| crystal | space group | system | measured | functional | remark | result |
|---|---|---|---|---|---|---|
| CrHoB4 | Pbam | - | - | PBE | - | lattice constant a 5.920 Å; lattice constant b 11.44 Å; c 3.429 Å |
| NbHfGe2Si2 | C2 | +0.5% uniaxial strain along [010] | - | PBE | - | lattice constant a 5.046 Å; lattice constant b 8.723 Å; c 5.122 Å; mass density 7.999 g/cm^3; mean distance to the closest neighbouring atom 2.643 Å; shortest center-to-vertex distance in the Hf coordination polyhedron 2.681 Å |
| 2H-SnS2 | P-3m1 | -3.6% uniaxial strain along [1-100] | unstrained SnS2 (1T layered, P-3m1): a = 3.65, c = 5.9 Å; unstrained SnS2 (hexagonal, P-3m1): density = 4.5 g/cm³ | PBE+D3(BJ) | - | lattice constant a 3.580 Å; c 5.869 Å; mass density 4.558 g/cm^3; mean distance to the closest neighbouring atom 2.541 Å; shortest center-to-vertex distance in the Sn coordination polyhedron 2.541 Å; longest Sn–X distance (X = first-shell neighbor) 2.586 Å |
| iron phosphorus trisulfide (FePS3) | C2/m | +1.2% biaxial strain in the (001) plane | FePS3 (monoclinic C2/m layered): a = 5.947, b = 10.3, c = 6.722 Å (diffraction, on the paper's own axes); unstrained FePS3 (C2/m): density = 3.1 g/cm³ (X-ray density, X-ray diffraction) | rev-vdW-DF2 | not the ground state | lattice constant a 5.923 Å; lattice constant b 10.43 Å; c 6.505 Å; mass density 3.176 g/cm^3; mean distance to the closest neighbouring atom 2.128 Å; shortest center-to-vertex distance in the S coordination polyhedron 2.041 Å |
| Sn2FePtO6 | Cmmm | - | - | PBE+U | - | lattice constant a 7.540 Å; lattice constant b 10.30 Å; c 3.265 Å |
| BaCoF4 | Cmc21 | -0.5% biaxial strain in the (001) plane | BaCoF4 (Cmc21): a = 4.21 Å (on the paper's own axes); unstrained BaCoF4 (Cmc21): density = 4.98 g/cm³ (single crystal) | r2SCAN | - | lattice constant a 4.166 Å; lattice constant b 14.36 Å; c 5.924 Å; mass density 5.102 g/cm^3; mean distance to the closest neighbouring atom 2.115 Å; shortest center-to-vertex distance in the Ba coordination polyhedron 2.632 Å |
| In3P2Sb | F222 | - | - | PBEsol | - | lattice constant a 6.090 Å; lattice constant b 6.091 Å; c 18.29 Å; mass density 5.171 g/cm^3; mean distance to the closest neighbouring atom 2.609 Å |
| BiNbLi2O6 | R3 | +3.6% biaxial strain in the (0001) plane | - | PBEsol | - | lattice constant a 5.533 Å; c 28.84 Å; mass density 5.366 g/cm^3; mean distance to the closest neighbouring atom 1.993 Å; shortest center-to-vertex distance in the Nb coordination polyhedron 1.853 Å; longest Nb–X distance (X = first-shell neighbor) 1.888 Å |